Computed values

orthorhombic ScB2N3 in No. 38 by vdW-DF-cx => calculated band gap 0.26 eV
Ti3Pd3GeSi2 in P-62m, at 12 GPa by DFT (PBEsol) => volume 14.0 Å³ per atom
LaCl3, two-dimensional (2D) nanosheet by HSE06 hybrid DFT => calculated smallest direct gap 6.744 eV
hexagonal MnBN2 in No. 187 by rev-vdW-DF2 => formation energy -0.08 eV per atom
monoclinic ordered Hg0.5Zn0.5S in No. 3 by DFT (PBEsol) => shortest distance from S to its first shell of neighbours 2.292 Å, longest distance from S to its first shell of neighbours 2.612 Å
cubic AlOs2Nb in No. 225 by DFT-LDA => formation energy -0.42 eV per atom
VNi9Al2 in P4/mmm by DFT (PBE) => magnetic moment 0.00 μB per atom
monoclinic PbGe3Si2N8 in No. 6 by PBE+D3 (remark: doubtful) => hole mass (harmonic mean over directions) 2.572 m_e
Ba3SrCo4O12 in Pm, spins ferromagnetic by r2SCAN meta-GGA (remark: doubtful: it includes the strain energy of another functional's geometry) => formation energy -2.04 eV per atom
B2 AuCd by DFT (PBE) => volume 19.5 Å³ per atom; vs observed: volume = 18.30 Å³/atom (diffraction)
WC-type TaN by r2SCAN+rVV10 => calculated band gap 0.00 eV; vs observed: TaN (ε, hexagonal B35): band gap = 0 eV (a metal, no gap)
cubic Al in No. 225 by DFT (PBEsol) => elastic constant C44 34.03 GPa, Poisson's ratio (Hill average) 0.336, longitudinal speed of sound in a polycrystal 6.674 km/s, transverse speed of sound in a polycrystal 3.318 km/s, elastic Debye temperature 438.6 K; vs observed: C44 = 28.5 GPa (cubic, single crystal, 298 K), Poisson's ratio = 0.35 (polycrystal, 295 K), longitudinal speed of sound = 6320 m/s (acoustic wave velocities), transverse speed of sound = 3.04 km/s (298 K), Debye temperature = 428 K (referred to 0 K)
tetragonal ordered LiTa0.5Nb0.5Se3 in No. 83 by SevenNet-l3i5 (machine-learned potential) (remark: without LO-TO splitting) => highest zone-center phonon 223 cm⁻¹
tetragonal In3Ru in No. 136 by r2SCAN meta-GGA => volume 22.6 Å³ per atom
AuCu3-type ScIn3 in Pm-3m by DFT-LDA => volume 21.3 Å³ per atom; vs observed: volume = 22.18 Å³/atom (diffraction)
L10 NiZn in P4/mmm, +2% biaxial strain in the (001) plane by DFT (PBE) => lattice constant a 2.765 Å, lattice constant c 3.184 Å, density 8.461 g/cm³, mean distance to the nearest neighbour 2.522 Å, shortest distance from Ni to its first shell of neighbours 2.522 Å, longest distance from Ni to its first shell of neighbours 2.765 Å; vs observed: unstrained NiZn (β1, CuAu (L1_0) type, P4/mmm): a = 2.747, c = 3.19 Å (at 50 at.% Ni, X-ray diffraction)
ordered MoS1.5Se0.5, two-dimensional (2D) nanosheet by r2SCAN meta-GGA (remark: doubtful) => ionization energy 5.74 eV
orthorhombic Nb2V2ZrN5 in No. 44 by DFT (PBE) => density 7.204 g/cm³, mean distance to the nearest neighbour 2.107 Å, lattice constant a 3.061 Å, lattice constant b 4.334 Å, lattice constant c 15.60 Å, mean distance from the V site to its 6 nearest neighbours 2.141 Å
orthorhombic Fe2OF3 in No. 38 by r2SCAN meta-GGA (remark: doubtful) => density of states within about 0.4 eV of the Fermi level 0.463 states/eV per atom, spin polarisation near the Fermi level -99.98 %
monoclinic ordered Hf0.5Ti0.5O2 in No. 11, lattice parameters set to HfZrO4 values by DFT (PBE) => hole mass (harmonic mean over directions) 1.721 m_e
tetragonal PbAgNiFe in No. 99 by PET-OMat-S (machine-learned potential) => shear modulus (Hill average) 8.02 GPa, Young's modulus (Hill average) 23.28 GPa, elastic constant C11 81.53 GPa, elastic constant C12 80.06 GPa, elastic constant C13 70.27 GPa, elastic constant C33 104.5 GPa
hexagonal BN in No. 187, under biaxial strain of +3% in the (0001) plane by rev-vdW-DF2 (remark: doubtful: the k-points may have missed a band edge, or a crossing of bands) => electron effective mass 0.83 electron masses
Mg2Mn3AlSe8 in R-3m, +1% biaxial strain in the (11-20) plane by DFT (PBEsol) => magnetic moment 0.85 μB per atom
Ni3Al4 in C2/m, -1.6% uniaxial strain along [100] by DFT (PBEsol) => longest distance from Ni to its first shell of neighbours 2.493 Å, mean transverse strain 0.591 %
LaLuF6 in P2/m by LAK (remark: doubtful) => hole mass (harmonic mean over directions) 5.657 m_e
hexagonal Na in No. 194 by DFT (PBE) => lattice constant a 3.710 Å, lattice constant c 6.230 Å, density 1.028 g/cm³, mean distance to the nearest neighbour 3.710 Å; vs observed: a = 3.767, c = 6.154 Å (α, hP2, below 36 K), density = 1.009 g/cm³ (hcp, 5 K, X-ray)
Sn2GeSi2 in Imm2 by PET-OMAD-S (machine-learned potential) => formation energy 0.11 eV per atom
alpha-ZrSi by DFT-LDA => volume 16.9 Å³ per atom; vs observed: volume = 17.41 Å³/atom (diffraction)
orthorhombic RePdS4 in No. 74 by r2SCAN+rVV10 => density of states within about 0.4 eV of the Fermi level 0.559 states/eV per atom
rhombohedral ordered Sn0.75Si0.25O2 in No. 148, under biaxial strain of +0.5% in the (0001) plane by DFT (PBE) => calculated smallest direct gap 1.372 eV
VNiGe2Si2 in F222 by DFT-LDA => formation energy -0.05 eV per atom
tetragonal CoO in No. 119 by PBE+U => magnetic moment 0.00 μB per atom